Simulation summary

With r2SCAN+U, we obtain for triclinic nickel scandium niobium oxide Ni2ScNbO6 (P-1) a magnetic moment of 0.0 μB per atom.

Calculations on BaPdO2 (Cmcm) with G0W0 with the Bethe-Salpeter equation (from r2SCAN) yield an energy of the lowest direct exciton by G0W0 and the Bethe-Salpeter equation of 1.92 eV and a binding energy of the lowest singlet exciton on G0W0's levels of 0.58 eV.

Calculations on tetragonal scandium ruthenium silicide ScRu2Si2 (I4/mmm) with r2SCAN yield a magnetic moment of 0.0 μB per atom.

Calculations on hexagonal tantalum iron silicide TaFe4Si (P63mc) with r2SCAN yield a largest atomic moment of 2.99 μB, a magnetisation of 1.33 T, a size of the spin polarisation at Fermi level of 45 % and a lead of parallel spins over the best other order of 80 meV per magnetic atom.

With r2SCAN, we obtain for tetragonal Co-Cu-Ga compound Co2CuGa4 (P4/mmm) a bulk modulus of 141 GPa.

With r2SCAN+rVV10, we obtain for rhombohedral copper nickel selenide CuNi4Se5 (R3m) a largest atomic moment of 1.09 μB, a magnetisation of 0.01 T and a size of the spin polarisation at Fermi level of 6 %.

Calculations on orthorhombic barium bismuth oxide Ba2Bi2O7 (Imma) with r2SCAN+rVV10 yield a magnetic moment of 0.0 μB per atom.

Calculations on orthorhombic Hf-Ta-Sn compound HfTa2Sn3 (P212121) with r2SCAN yield a volume of 21 Å³ per atom.

With LDA, we obtain for tetragonal Co-Ga compound Co2Ga3 (I4/mmm) (remark: the magnetic order is undecided) a magnetic moment of 0.2 μB per atom.

Calculations on orthorhombic molybdenum manganese boride MoMn2B4 (Immm) with revTPSS yield a largest atomic moment of 1.70 μB, a magnetisation of 0.70 T, a size of the spin polarisation at Fermi level of 42 % and a lead of parallel spins over the best other order of 22 meV per magnetic atom.

With r2SCAN, we obtain for the cubic titanium carbide Ti8C(111) surface (Fm-3m) a work function of 4.0 eV.

Calculations on Co2MnO5(OH) (Cm) with r2SCAN+rVV10 yield a formation energy of -1.5 eV per atom.

With r2SCAN, we obtain for orthorhombic titanium chromium palladium germanide Ti3Cr2PdGe3 (Amm2) a bulk modulus of 121 GPa.

Calculations on Cs3In5Ga4 (I-4m2) with r2SCAN+rVV10 yield a magnetic moment of 0.0 μB per atom.

In the lab, LiMnO2 (Pmmn) shows an ordered moment of 3.69 μB (for Mn, at 11 K, by neutron diffraction, on a powder). Calculations on monoclinic lithium manganese dioxide (C2/c) with r2SCAN+U yield a largest atomic moment of 3.31 μB, a magnetisation of 0.00 T and a lead of parallel spins over the best other order of -25 meV per magnetic atom.

Calculations on monoclinic Ti-Cr-Ir compound TiCr2Ir3 (C2/m) with r2SCAN yield a volume of 14 Å³ per atom.

Calculations on CsScGeI6 (F-43m) with GW (G₀W₀@HSE06) yield a calculated band gap of 3.3 eV.

Calculations on cubic magnesium selenide (F-43m) with DD-RSH-CAM with spin-orbit coupling yield a calculated excess of the least direct gap over the band gap by DD-RSH-CAM of 0.00 eV.

Calculations on Mg3Ta2N4 (C2/m) with r2SCAN yield a formation energy of -1.2 eV per atom.

With r2SCAN+rVV10, we obtain for rhombohedral HfP2S6 (R3) a density of 3.43 g/cm³ and a cohesive energy of 4.37 eV/atom.

Calculations on tetragonal copper platinum sulfide CuPtS2 (P-4m2) with r2SCAN+rVV10 yield a volume of 18 Å³ per atom.

With r2SCAN, we obtain for the orthorhombic yttrium vanadate(010) surface (Cmc21) a surface energy of 0.7 J/m².

With r2SCAN, we obtain for the rhombohedral In3SnGeBiAs2(0001) surface (R3m) a surface energy of 0.5 J/m².

Calculations on orthorhombic magnesium tin boride Mg4SnB2 (Amm2) with r2SCAN yield a formation energy of -0.1 eV per atom.

With PBEsol, we obtain for rhombohedral Zr6MnRu3Al2O2 (R-3m) a shear modulus of 88 GPa and a Young's modulus of 228 GPa.

Calculations on monoclinic scandium sulfide ScS2 (C2/m) with r2SCAN+rVV10 yield a density of 2.89 g/cm³, an energy above competing phases of 68 meV/atom and a cohesive energy of 5.23 eV/atom.

Calculations on the rhombohedral double perovskite Sr2CrOsO6(01-12) surface with r2SCAN+U yield a surface energy of 1.6 J/m².

With r2SCAN+rVV10, we obtain for Cs10MoAs14O3SI2 (P1) a magnetic moment of 0.0 μB per atom.

With r2SCAN+rVV10, we obtain for Mg4SnO5 (I4/mmm) a volume of 11 Å³ per atom.

Calculations on the (101) surface of Na3Cd4VS8 (P-4) with r2SCAN+rVV10 yield a surface energy of 0.4 J/m².

In the lab, InSe (phase not stated) shows a formation enthalpy of -28.2 kcal/mol (298 K, combustion calorimetry). With r2SCAN+rVV10, we obtain for tetragonal indium(II) selenide (I41/a) a formation energy of -0.4 eV per atom.

With r2SCAN+rVV10, we obtain for Ag5AlS4 (Ama2) a density of 5.80 g/cm³, an energy above competing phases of 12 meV/atom and a cohesive energy of 3.61 eV/atom.